DFT results

Q: What does PET-OMAD-S (machine-learned potential) give for Ni3Ti-type ZrPd3?
A: The heat of formation is -0.85 eV/atom.
Experimentally, it has a formation enthalpy of -338 kJ/mol.

Q: What does SCAN+rVV10 give for the Nb1 O4 Ru1(001) surface [P-421m] (11.5 Å thick film) (remark: doubtful: it includes the strain energy of another functional's geometry)?
A: The specific surface energy is 2.19 J m⁻².

Task: estimate the HSE result for a neutral interstitial Cu atom (Cu_{i}) in La1 O6 Os1 Ra2 [Fm-3m] (30 atoms per supercell) (remark: not the ground state; doubtful).
Answer: computed max. energy gap near EF 1.248 eV

Task: estimate the HSE result for Mo2 Se6 Zr1 [P-31c] (remark: doubtful: it includes the strain energy of another functional's geometry).
Answer: heat of formation -0.71 eV/atom

Task: estimate the r²SCAN result for a Ni-for-Ru substitution (NiRu) (site 1 of 3) in Fe1 Ru5 Sc6 [C2/m] (1 out of 10) (remark: doubtful: the cells may be in different spin or electronic states, so their differences needn't come from the stated change).
Answer: total magnetic moment per cell 4.906 μ_B

Q: What does rVV10 give for a sheet of AgNCO [P21/m] (1 layer)?
A: The conduction band minimum below the vacuum level is 4.42 eV.

Task: estimate the HSE result for the Al1 Au1 Ti1(11-20) surface [P-6m2] (6.5 Å thick film).
Answer: WF 4.54 eV

Task: estimate the r²SCAN result for a Ca-for-La substitution (CaLa) in La2 O5 Zr1 [Cmcm] (1 out of 8).
Answer: total magnetic moment per cell 1 μ_B and largest local spin magnetic moment μ_spin 0.625 μ_B

Q: What does r2SCAN+D3(BJ)-ATM give for the (101) surface of VPt [P4/mmm] (15.4 Å film)?
A: The N(E) within ~0.2 eV of EF is 0.855 states/eV per atom.

Q: What does GGA-PBEsol give for Cl3 Hg8 I1 N4 [P-3m1]?
A: The heat of formation is 0.11 eV/atom.

Task: estimate the r2SCAN+SOC result for Bi1 Pd4 Sb1 Sr2 [C2/c] (remark: doubtful: it includes the strain energy of another functional's geometry).
Answer: mixing energy relative to SrPd2Bi and SrPd2Sb in the Pmmn structure -0.845 meV per atom

Task: estimate the PET-OMAD-S (machine-learned potential) result for V5Al3 [I-4m2].
Answer: second-order elastic constant C11 153.6 GPa, second-order elastic constant C12 165.3 GPa, second-order elastic constant C13 147.9 GPa, second-order elastic constant C33 190.5 GPa and second-order elastic constant C44 86.76 GPa

Q: What does LAK give for Br1 C2 Cs1 N2 Ni1 [I4/mmm]?
A: The total magnetic moment per atom is 0.14 Bohr magnetons per atom.

Task: estimate the HLE17 result for As2 Si1 Ti3 Zr3 [P31m].
Answer: N(E) within ~0.4 eV of EF 0.713 states/eV per atom

Task: estimate the MACE-MPA-0 (machine-learned potential) result for Al2 O6 Pb1 Ti1 [C2/c] (remark: without LO-TO splitting).
Answer: top zone-centre optical mode 790 cm⁻¹

Task: estimate the rMS-RPBEl result for a neutral interstitial H atom (H_{i}) in Nb1 Ti1 Zn2 [P4/mmm] (32-site supercell, all Δμ = 0 relative to the elemental phases) (remark: doubtful: it includes the strain energy of another functional's geometry).
Answer: E_f -0.13 eV

Q: What does r²SCAN give for Ga4 In5 Zn1 [C2/m]?
A: The a is 17.60 Å, the b-axis length is 3.313 Å, the lattice parameter c is 7.813 Å, the density is 6.856 g cm⁻³, the mean nearest-neighbour distance is 2.850 Å and the β angle of the conventional unit cell is 102.4 degrees.

Task: estimate the r²SCAN result for a neutral As self-interstitial (As_{i}) in As6 Ga1 In6 Sb1 [P1] (28 atoms per supercell).
Answer: largest displacement of a host atom 0.655 Å

Q: What does HSE give for the Cu1 Ga1 Hf1 Sc1(110) surface [F-43m] (9.2 Å thick film)?
A: The total magnetic moment per atom is 0.21 Bohr magnetons per atom.

Task: estimate the DFT-LDA result for a Ru-for-Ir substitution (RuIr) in In7 Ir3 [Im-3m] (1 out of 12) (remark: doubtful: it includes the strain energy of another functional's geometry).
Answer: substitution energy E_sub 0.73 eV

Q: What does GGA-PBEsol give for La4B2O3N2 [Cm]?
A: The density is 6.947 g cm⁻³, the mean nearest-neighbour distance is 1.932 Å, the a is 12.29 Å, the b-axis length is 3.655 Å, the lattice parameter c is 9.070 Å and the β angle of the conventional unit cell is 129.9 degrees.

Q: What does DFT-LDA give for a Sn-for-Si substitution (SnSi) in Rh2 Si1 [Pnma] (1 out of 8) (remark: doubtful: it includes the strain energy of another functional's geometry)?
A: The substitution energy E_sub is 1.95 eV.

Q: What does DFT-LDA give for Ni substituting for In in InN [F-43m] (3.7% Ni) (remark: doubtful: the moment doesn't fit the electron count, so bands are partly filled on this k-mesh)?
A: The computed HOMO-LUMO gap is 0.000 eV.

Task: estimate the HSE result for a neutral missing C atom (VC) (site 1 of 2) in C3 Hf8 N3 [P-1] (28-site supercell, all Δμ = 0 relative to the elemental phases) (remark: doubtful: it includes the strain energy of another functional's geometry).
Answer: E_f 1.73 eV

Q: What does GGA-PBEsol give for Al4 O12 Sc3 Y1 [Pm]?
A: The bulk modulus B0 is 215 GPa.

Q: What does r²SCAN give for a neutral P vacancy (site 1 of 6) in TaNb7As2P6 [Cm] (32-atom cell)?
A: The mean radial shift ⟨Δr⟩ of the defect's first neighbours (negative if inward) is 0.030 Å and the largest displacement of a host atom is 0.058 Å.

Task: estimate the r²SCAN result for K2CeCuAgS4 [Cm].
Answer: average distance from Cu to its 4 nearest neighbors 2.473 Å and average distance from Ag to its 4 nearest neighbors 2.552 Å

Task: estimate the r²SCAN result for a neutral Ga vacancy (site 2 of 5) in Ca2Ga7Ge [P-4m2] (30-atom cell).
Answer: N(E) within ~0.4 eV of EF 0.262 states/eV per atom

Task: estimate the PET-OMat-S (machine-learned potential) result for Ni6 Pt1 [R-3m].
Answer: atomic volume 11.7 Å³/atom

Q: What does r2SCAN+rVV10 give for the (010) surface of Pb2FeBiO6 [C2/m] (8.5 Å film) (remark: not the ground state)?
A: The conduction band minimum below the vacuum level is 4.89 eV.

Task: estimate the HSE result for a Ge-for-Si substitution (GeSi) (site 1 of 5) in ordered Sn0.1Si0.9 [Cm] (1 out of 27).
Answer: substitution energy E_sub 0.02 eV

Q: What does PET-OMat-S (machine-learned potential) give for a neutral missing Rh atom (VRh) in Rh3 Ti5 [P63/mcm] (Ti-rich environment, 32 atoms per supercell)?
A: The E_f is 1.24 eV.